DFT results

barium calcium sulfide Ba₂CaS₃ [Immm, no. 71], using the Ba₂SrS₃ cell parameters
functional: HSEsol
computed smallest valence-to-conduction band gap at the same k-point: 3.234 eV

intermetallic BaCu [R3̄m, no. 166]
functional: DFT-PBEsol
formation energy from the elements: -0.04 eV per atom

titanite-type CaGe₂O₅ [C2/c, no. 15], (001) in-plane biaxial strain of +2%
functional: hybrid DFT (HSE06)
computed smallest valence-to-conduction band gap at the same k-point: 4.409 eV

intermetallic Ti₂TaMo₃ [Cmm2, no. 35]
functional: DFT (r2SCAN)
V/N: 16.2 Å^3/atom

intermetallic ZrTiPd [I4mm, no. 107]
functional: EAM (force field)
remark: doubtful: it relaxed to a cell whose proportions differ from the given one's by over 8%
G_Hill: 26.43 GPa
Hill Young's modulus E_H: 74.65 GPa
elastic stiffness c11: 147.6 GPa
elastic stiffness c12: 140.9 GPa
elastic stiffness c13: 137.3 GPa
elastic stiffness c33: 148.1 GPa

intermetallic Ca₂Pt₃Rh [R3̄m, no. 166]
functional: r2SCAN+SOC
V/N: 18.3 Å^3/atom

intermetallic Ni₅Cu [P4/mmm, no. 123]
functional: PBEsol+DMFT
long-time d-shell moment in the paramagnet (maximum over sites): 0.322 μB
largest instantaneous d-electron local moment: 1.042 μB
effective mass enhancement: 2.235

ordered AgBS₀.₅Se₁.₅ [C2, no. 5]
functional: DFT (r2SCAN)
electron effective mass: 0.30 m_0

Ba₂Zn₂SiAl [P6̄m2, no. 187]
functional: DFT-PBEsol
electron-phonon resistivity at 300 K: 53.5 uOhm cm

potassium telluride KTe [Pbam, no. 55]
functional: DFT-PBEsol
remark: without LO-TO splitting
highest phonon wavenumber at q = 0 (without LO–TO splitting): 148 cm⁻¹

CaTl2Cl4 [C2/m]
functional: DFT (LDA)
remark: doubtful: it includes the strain energy of another functional's geometry
formation energy from the elements: -1.70 eV per atom

intermetallic Li₈Al [I4/mmm, no. 139]
functional: HSE03
computed band gap E_g: 0.00 eV

LaMnFeGe2 [I-4m2]
functional: DFT (r2SCAN)
lowest zone-center optical phonon frequency (negative if imaginary): 79.85 cm⁻¹

ordered ScSb₀.₅P₀.₅ [P6₃/mmc, no. 194]
functional: rSCAN
computed band gap E_g: 0.00 eV

ordered Sc₀.₂₅Ga₀.₂₅Al₀.₅N [Cmmm, no. 65], pressurized to 8 GPa
functional: PET-OMat-S (machine-learned potential)
average κ_L at 300 K: 15.32 W/m·K
mean phonon thermal conductivity κ_ph at 300 K, excluding phonon-isotope scattering: 15.42 W/m·K

hexagonal Mn3Ge [P63/mmc], -2.25% uniaxial strain along [0001]
functional: OFR2
D(E) averaged from about 0.2 eV below to about 0.2 eV above E_F: 0.641 states/eV per atom
spin polarization P close to the Fermi level: -22.76 %
maximum local spin moment: 3.156 μB
experimental value: unstrained Mn3Ge (hexagonal, breathing kagome, P63/mmc): ordered moment = 2.2 μB (for Mn, 10 K, polarized neutron diffraction)

intermetallic AgMgSn [I4mm, no. 107], using the AgInSn cell parameters
functional: DFT-PBEsol
D(E) averaged from about 0.2 eV below to about 0.2 eV above E_F: 0.395 states/eV per atom
isotropically averaged Drude plasma energy: 7.813 eV
ħω_p,ab: 8.114 eV
intraband plasma frequency ω_p (E ∥ c): 7.171 eV
direction-averaged ρλ: 9.644 10⁻¹⁶ Ω m²
in-plane ρλ product: 9.268 10⁻¹⁶ Ω m²

barium scandium zirconium oxide Ba₂ScZrO₆ [Fm3̄m, no. 225]
functional: hybrid DFT (HSE06)
remark: doubtful: it includes the strain energy of another functional's geometry
formation energy from the elements: -3.14 eV per atom

lanthanum gallium selenide LaGaSe₂ [P2₁, no. 4]
functional: DFT (LDA)
V/N: 23.4 Å^3/atom

lithium rhodium fluoride LiRhF₄ [Cmmm, no. 65], +2.4% strain applied along the [010] axis
functional: DFT (r2SCAN)
lowest zone-center optical phonon frequency (negative if imaginary): 59.34 cm⁻¹

YWN3 [R3c]
functional: DFT (r2SCAN)
V/N: 12.2 Å^3/atom

intermetallic CaLaYAg [P4mm, no. 99]
functional: DFT-PBEsol
remark: doubtful
Fermi velocity averaged over the Fermi surface: 2.516 10⁵ m/s

PtAl5 [I4/mcm]
functional: DFT (r2SCAN)
ρ_calc: 5.436 g/cm³
average nearest-neighbour interatomic distance: 2.601 Å
a-axis lattice constant: 6.367 Å
unit-cell parameter c: 9.948 Å
Pt-site bond length averaged over the 10 nearest neighbours: 2.623 Å

In3BiTe2 [C2/m]
functional: PET-OMAD-S (machine-learned potential)
V/N: 29.2 Å^3/atom

intermetallic WRh₃ [P6₃/mmc, no. 194]
functional: hybrid DFT (HSE06)
formation energy from the elements: -0.35 eV per atom

TaZn3 [P-6m2]
functional: hybrid DFT (HSE06)
computed band gap E_g: 0.00 eV

CsMgSbBr₆ [P312, no. 149]
functional: DFT-PBEsol
lowest zone-center optical phonon frequency (negative if imaginary): 25.46 cm⁻¹
orientationally averaged electronic relative permittivity ε_r,∞: 3.460
directionally averaged long-wavelength refractive index: 1.860
n_e − n_o: -0.214

double perovskite Ba₂ZnWO₆, +3.6% biaxial strain parallel to (110), zero out-of-plane strain
functional: DFT (r2SCAN)
lowest zone-center optical phonon frequency (negative if imaginary): -38.95 cm⁻¹

calcium cadmium zinc telluride CaCd₃ZnTe₅ [R3m, no. 160]
functional: DFT (r2SCAN)
ρ_calc: 5.062 g/cm³
average nearest-neighbour interatomic distance: 2.804 Å
a-axis lattice constant: 4.609 Å
unit-cell parameter c: 57.81 Å
Ca-site bond length averaged over the 4 nearest neighbours: 3.007 Å

Zn6ZrO8 [Fm-3m]
functional: r2SCAN+D3(BJ)
remark: without LO-TO splitting
highest phonon wavenumber at q = 0 (without LO–TO splitting): 648 cm⁻¹

RbAuSe2 [P4/mbm]
functional: r2SCAN+rVV10
electron effective mass: 0.63 m_0

MgZrPd2 [P4/mmm]
functional: DFT-PBEsol
a-axis lattice constant: 3.050 Å
unit-cell parameter c: 7.177 Å
ρ_calc: 8.165 g/cm³
average nearest-neighbour interatomic distance: 2.777 Å